compound & symmetry & system & method & remark & result & experiment \\
\hline
ScZrFe3Ge & P63mc & - & DFT-r2SCAN & - & bulk modulus 125 GPa & - \\
V2B2O5 & P2_1/c, no. 14 & - & r²SCAN+DMFT at 600 K, paramagnetic & - & maximum DMFT instantaneous local moment √⟨m_z²⟩ 3.01 μB; largest PM-state long-lived site magnetic moment along one axis calculated with DMFT 2.95 μB; computed energy gap of the paramagnetic state from dynamical mean-field theory 3.9 eV & - \\
Mn2IF3 & C2, no. 5 & - & r²SCAN+U & - & mean atomic volume 31.1 A^3/atom & - \\
Ti7Ge & P-6m2, no. 187 & - & DFT-r2SCAN & - & crystallographic density Dx 5.10 g/cm³; formation energy ΔEcp relative to the most competing phases 31 meV atom⁻¹; E_coh per atom 4.80 eV per atom; D(EF) 0.52 per eV per atom & - \\
Ti2Fe2RhSn & P-3m1 & double counting: fixed, bands: pbesol, kelvin: 600 & PBEsol+DMFT at 600 K with a fixed double counting, paramagnetic & - & DMFT gap in the paramagnetic phase 0.0 eV; DMFT quasiparticle mass enhancement m*/mb 1.93; DMFT Sommerfeld coefficient per mole of formula units 25.5 mJ/(mol K²); largest PM-state long-lived site magnetic moment along one axis calculated with DMFT 0.66 μB; maximum DMFT instantaneous local moment √⟨m_z²⟩ 1.82 μB & - \\
Ni2MoO6 & P-1 & - & r²SCAN+U & - & computed band gap 1.01 eV & - \\
Ga5Fe3O12 & P-3m1, no. 164 & - & DFT-r2SCAN & - & site magnetic moment (max.) 3.97 μB; saturation magnetic polarisation Js 0.00 T; energy advantage of parallel spin alignment over the best alternative arrangement -282 meV per magnetic atom & - \\
VMoCoAgZnSi & Pm & - & DFT-r2SCAN & the magnetic order is undecided & site magnetic moment (max.) 1.87 μB; saturation magnetic polarisation Js 0.13 T; absolute spin polarisation at the Fermi level 1 % & - \\
Ag3B2 & P4/mbm, no. 127 & - & DFT-r2SCAN & - & ΔEf 0.62 eV per atom & - \\
HfTe & R-3m, no. 166 & - & rev-vdW-DF2 & - & ΔEf -0.34 eV per atom & - \\
TaGaSr2O6 & I4/m, no. 87 & - & DFT-HSE06 & - & computed band gap 5.69 eV & - \\
Zn2TeSe & I-42d & - & r²SCAN+rVV10 & - & ΔEf -0.67 eV per atom & - \\
Nb2Fe2La5Si2N7 & I4/mmm, no. 139 & double counting: fixed, bands: r2scan, kelvin: 600 & r²SCAN+DMFT at 600 K with a fixed double counting & - & spectral weight on magnetic ions normalised to the total at the poorer edge of the DMFT energy gap, assigned 0 if there is no gap or a broad band sets it 0.00 % & - \\
Al6Pd3Fe2Li & P-3m1, no. 164 & - & DFT (LDA) & - & mean atomic volume 12.6 A^3/atom & - \\
VTi2Li2N5 & Cm, no. 8 & - & DFT-r2SCAN & - & computed band gap 0.41 eV & - \\
MnP-type CoP & - & - & DFT-r2SCAN & - & mean atomic volume 11.3 A^3/atom & volume 11.66 Å³/atom (diffraction) \\
CdCuO2 & I4_1/a, no. 88 & - & DFT-r2SCAN & the magnetic order is undecided & site magnetic moment (max.) 0.63 μB; saturation magnetic polarisation Js 0.00 T; energy advantage of parallel spin alignment over the best alternative arrangement 0.0 meV per magnetic atom & - \\
BiWNb6 & P4/nmm, no. 129 & - & DFT-r2SCAN & - & G 27 GPa; E-modulus 75 GPa & - \\
Cu4Fe2O5 & C2 & - & DFT-HSE06 & - & computed band gap 2.29 eV & - \\
GeSe3 & Cmce, no. 64 & - & r²SCAN+rVV10 & - & computed smallest direct gap 1.37 eV & - \\
Mn2CN2S2 & C2/m, no. 12 & - & r²SCAN+rVV10 & - & G 20 GPa; E-modulus 51 GPa & - \\
Ni2Bi2S5 & P3, no. 143 & - & r²SCAN+rVV10 & - & net magnetization 0.00 μB per atom & - \\
In13P11S3 & P3, no. 143 & - & r²SCAN+rVV10 & - & crystallographic density Dx 4.59 g/cm³; formation energy ΔEcp relative to the most competing phases 26 meV atom⁻¹; E_coh per atom 3.47 eV per atom & - \\
W2Cr2InO3F9 & R32, no. 155 & - & r²SCANh & - & computed band gap 2.60 eV & - \\
Y2Se3 & Immm, no. 71 & - & r²SCAN+rVV10 & - & mean atomic volume 28.9 A^3/atom & - \\
Sn4CoK3 & Pmmn, no. 59 & - & DFT-r2SCAN & - & computed smallest direct gap 0.58 eV; computed band gap with SOC 0.56 eV & - \\
MgGa2O2 & P-3m1 & - & DFT-r2SCAN & - & ΔEf -1.76 eV per atom & - \\
Li2PO3F & R-3, no. 148 & - & DFT-r2SCAN & - & net magnetization 0.00 μB per atom & - \\
Mn3MoC2 & P-3m1, no. 164 & - & DFT-r2SCAN & - & site magnetic moment (max.) 2.84 μB; saturation magnetic polarisation Js 1.48 T; absolute spin polarisation at the Fermi level 1 %; energy advantage of parallel spin alignment over the best alternative arrangement 23 meV per magnetic atom & - \\
(01-12)-oriented Mn3VTiZr surface & P-3m1, no. 164 & - & DFT-r2SCAN & - & workfunction 3.78 eV & - \\
Fe2ZnGeN4 & I2_12_12_1, no. 24 & - & DFT-r2SCAN & - & ΔEf -0.22 eV per atom & - \\
Ni2NdSbO6 & Pnma, no. 62 & - & r²SCAN+U+rVV10 & 4f moments left out & net magnetization 0.00 μB per atom & - \\